First-principles data

Within r2SCAN+rVV10, O6Rh2SnZn in Cm (spin polarisation off) is found to have a volume of 11.3 Å³ per atom.
orthorhombic BW was studied in r²SCAN, where its volume equals 10.3 Å³ per atom. Measurements on BW (I41/amd) find a volume of 10.27 Å³/atom (diffraction).